DFT results

Crystal, Symmetry, Case, Theory, Remark, Result, measured
indium phosphide (InP), -, "(110) facet, 8.4 Å thin film", PBE+D3, -, ionisation energy 5.2 eV, "ionisation energy 5.68 eV (single crystal, (110) face, photoelectric threshold)"
InGaAlAs3, P3m1, "neutral As-on-In antisite, 24-atom cell, from the pure elements", PET-OMat-S (machine-learned potential), -, formation energy E_f 1.3 eV, -
cubic potassium borohydride(110), "F-43m, no. 216", 4.7 Å thin film, DFT-PBE, -, electron affinity (EA) 1.3 eV, -
PbTe, P63/mmc, -, hybrid DFT (HSE06), -, theoretical Eg^dir 0.525 eV, "PbTe (rocksalt, Fm-3m): smallest direct gap 0.32 eV (300 K)"
beta-quartz silica, -, -, MACE-MPA-0 (machine-learned potential), -, average volume per atom 14 Å³ per atom, volume 13.23 Å³/atom (diffraction)
TiHfSi2O8, "I-4m2, no. 119", "neutral titanium-on-silicon antisite (site 1 of 2), vs. pure elements, 36 atoms/cell", revTPSS, doubtful: it includes the strain energy of another functional's geometry, formation energy E_f 0.9 eV, -
PbCsI2Cl, "P4/mmm, no. 123", -, PBE+D3(BJ), doubtful: the cell and its end members may not have kept one structure, mixing energy relative to CsPbCl3 and CsPbI3 in the Pm-3m structure 6.703 meV/atom, -
Sc5InN6, C2/m, -, DFT-PBE, -, a 10.65 Å; b-axis length 3.224 Å; c lattice constant 9.113 Å; density 4.973 g/cm³; mean NN distance 2.239 Å; conventional unit-cell parameter β 115.3 degrees, -